| Crystal | Space group | System | Method | Remark | Result | experimental value |
|---|---|---|---|---|---|---|
| tetragonal InGeSbTe4 | I-4m2, tetragonal | at a pressure of 2 GPa | DFT (PBEsol) | - | lattice constant a 5.912 Å; lattice constant c 11.57 Å; density 6.728 g/cm³; mean distance to the nearest neighbour 2.910 Å; shortest distance from Sb to its first shell of neighbours 2.956 Å; longest distance from Sb to its first shell of neighbours 3.012 Å | InGeSbTe4 (trigonal) at ambient pressure: density = 6.4722 g/cm³ (X-ray density from lattice parameters) |
| rhombohedral Au3VSe3S | R3m, rhombohedral | - | SevenNet-l3i5 (machine-learned potential) | - | volume 30.3 Å³ per atom | - |
| rhombohedral ordered Sc0.8In0.2N | R-3m, rhombohedral | ε_biax = +0.75% in the (10-10) plane | PET-MAD-S 1.6 (machine-learned potential) | - | volume 11.6 Å³ per atom | - |
| monoclinic Pt2Ir2GeSi3 | Pm, monoclinic | - | MACE-MPA-0 (machine-learned potential) | - | formation energy -0.64 eV per atom | - |
| triclinic In3AlP3As | P1, triclinic | - | DFT (PBEsol) | - | energy relative to the Cm order 0.635 meV/atom | - |
| trigonal Pb2Si3C3Sn2 | P3m1, trigonal | - | DFT-LDA | - | density of states within about 0.2 eV of the Fermi level 0.368 states/eV per atom | - |
| trigonal Hf6CN5 | P-3m1, trigonal | uniaxial strain ε = +0.5% along [1-100] | r2SCAN meta-GGA | - | mean transverse strain -0.132 % | - |
| rhombohedral CrMoC2 | R-3m, rhombohedral | (0001)-plane biaxial strain: +2%, cell clamped out of plane | rSCAN | - | net magnetic moment 0.51 μB per atom | - |
| Ta5NbN6 | Imm2 | +1.6% biaxial strain in the (001) plane | DFT (PBE) | - | volume 11.8 Å³ per atom | - |
| Zn2SbBr | P3m1 | - | DFT (PBEsol) | doubtful | mean Fermi velocity 3.784 10⁵ m/s | - |
| trigonal dipraseodymium trioxide | P-3m1, trigonal | - | DFT (PBEsol) | - | volume 14.5 Å³ per atom | Pr2O3 (P321): volume = 15.40 Å³/atom (diffraction) |
| wurtzite indium mononitride | - | ε_biax = +0.75% in the (10-10) plane | PET-OMat-S (machine-learned potential) | - | lowest optical phonon at the zone centre (negative if imaginary) 85.37 cm⁻¹ | - |
| orthorhombic ordered Sn0.5Ge0.5 | Fmmm, orthorhombic | - | DFT (PBEsol) | - | volume 22.7 Å³ per atom | - |
| trigonal Fe3Co2Mn | P-3m1, trigonal | (0001)-plane biaxial strain: +1.5%, cell clamped out of plane | revPBE | - | net magnetic moment 2.19 μB per atom | - |
| Pb2SnS2Se | Imm2 | +1.5% biaxial strain in the (001) plane | DFT-LDA | - | energy relative to the unstrained cell 4.094 meV/atom; mean in-plane stress, positive in tension 1.708 GPa | - |
| rhombohedral Zr5Al2C3 | R-3m, rhombohedral | ε_biax = -4.5% in the (0001) plane | vdW-DF-cx | - | density of states within about 0.2 eV of the Fermi level 0.397 states/eV per atom | - |
| rhombohedral GaSbSTe2 | R3m, rhombohedral | - | DFT (PBEsol) | - | density 6.360 g/cm³; mean distance to the nearest neighbour 2.782 Å; lattice constant a 3.792 Å; lattice constant c 30.11 Å; mean distance from the Ga site to its 6 nearest neighbours 2.740 Å | - |
| wurtzite gallium(III) antimonide | P6_3mc, hexagonal | under +1.12% shear between [1-100] and [11-20] | DFT (PBEsol) | doubtful: the gap is so narrow that the bands may be crossed or inverted | theoretical smallest direct gap 0.037 eV | GaSb (P63mc): band gap = 0.84 eV (nanostructure, monochromated valence EELS onset) |
| InBNSb | R3m | - | DFT-LDA | without LO-TO splitting | highest zone-center phonon frequency 923 cm⁻¹ | - |
| tetragonal SrNbO2S | P4/mmm, tetragonal | - | LAK | - | volume 17.1 Å³ per atom | - |
| Ti4CN3 | Cmmm | -0.8% uniaxial strain along [001] | GFN1-xTB (tight binding) | - | volume 9.3 Å³ per atom | - |
| orthorhombic TiVN2 | Pmm2, orthorhombic | - | r2SCAN meta-GGA | - | longest distance from V to its first shell of neighbours 2.099 Å | - |
| cubic titanium orthosilicate | F-43m, cubic | - | r²SCAN+D3(BJ)-ATM | - | Poisson's ratio (Hill average) 0.396; longitudinal speed of sound in a polycrystal 9.147 km/s; transverse speed of sound in a polycrystal 3.797 km/s; elastic Debye temperature 468.1 K | - |
| ScPb2PS6 | Fm-3m | at 2 GPa | vdW-DF2 | - | theoretical band gap 0.00 eV | - |
| triclinic KMoS2 | P-1, triclinic | uniaxial strain ε = +1% along [100] | HSE03 | - | theoretical smallest direct gap 1.256 eV | - |
| tetragonal BaSr2Zr3O9 | P4/mmm, tetragonal | - | rigid-ion Morse (force field) | - | elastic constant C44 74.28 GPa; Poisson's ratio (Hill average) 0.264; longitudinal speed of sound in a polycrystal 7.535 km/s; transverse speed of sound in a polycrystal 4.267 km/s; elastic Debye temperature 579.1 K | - |
| RhCo | R-3m | at 3 GPa | DFT (PBEsol) | - | volume 12.1 Å³ per atom | - |
| trigonal ordered WS1.5Te0.5 | P3m1, trigonal | - | HSE06@PBE | - | theoretical band gap 1.02 eV | - |
| orthorhombic MnFe2 | Fmmm, orthorhombic | ε_biax = -0.8% in the (010) plane | DFT (PBE) | - | density of states within about 0.2 eV of the Fermi level 1.135 states/eV per atom; mean Fermi velocity 3.080 10⁵ m/s; spin polarisation near the Fermi level 47.22 %; largest spin moment on one atom 2.128 μB; energy relative to the unstrained cell 1.800 meV/atom; mean in-plane stress, positive in tension -3.300 GPa | - |
| tetragonal Ca2TiSnO6 | P4/mmm, tetragonal | at a pressure of 9 GPa | GLLB-SC | doubtful | mean electron effective mass 0.80 electron masses | - |
| 2H-carborundum | - | ε_biax = -1% in the (0001) plane | DFT (PBE) | without LO-TO splitting | highest zone-center phonon frequency 824 cm⁻¹ | unstrained SiC (3-layer polytype, F-43m): highest zone-centre phonon = 795 cm⁻¹ (Raman) |
| cubic FeMg2TaO6 | Fm-3m, cubic | - | DFT (PBE) | - | theoretical band gap 0.00 eV | - |